{"formula": "intermetallic LaCu2", "sg": "#191", "xc": "LDA", "cell parameter a [Å]": 4.212, "c [Å]": 3.732, "experiment": "a = 4.346, c = 3.807 Å (diffraction)"}
{"formula": "V2GeC MAX phase", "xc": "PET-MAD, Reuss's bound at 300 K, on a structure that the potential relaxed and DFT didn't", "bulk modulus B [GPa]": 137, "experiment": "bulk modulus 165 GPa (MAX phase)"}
{"formula": "SrFe2As2", "sg": "I4/mmm", "xc": "r2SCAN0", "calculated minimum direct energy gap [eV]": 1.56}
{"formula": "2H-MoSe2", "sg": "P63/mmc", "case": "on the r2SCAN+rVV10 structure", "xc": "G0W0@HSE06", "calculated E_gap [eV]": 1.39, "experiment": "band gap 1.1 eV (indirect)"}
{"formula": "scheelite CaWO4", "xc": "MS2", "formation enthalpy [eV atom⁻¹]": -2.68, "experiment": "formation enthalpy -1645.2 kJ/mol, or -2.8418 eV/atom (single crystal, 298 K)"}
{"formula": "wurtzite MgTe", "xc": "PBEsol", "formation enthalpy [eV atom⁻¹]": -0.83, "experiment": "formation enthalpy -208 kJ/mol (powder, tabulated experimental enthalpy)"}
{"formula": "neodymium telluride (NdTe2)", "sg": "#129", "xc": "r2SCAN+D4", "formation enthalpy [eV atom⁻¹]": -1.49}
{"formula": "KOH", "sg": "#14", "xc": "vdW-DF-cx", "cell parameter a [Å]": 5.589, "lattice parameter b [Å]": 3.949, "c [Å]": 7.870, "lattice angle β [degrees]": 110.90, "experiment": "a = 5.947 Å (77 K, neutron powder diffraction, on the paper's own axes)"}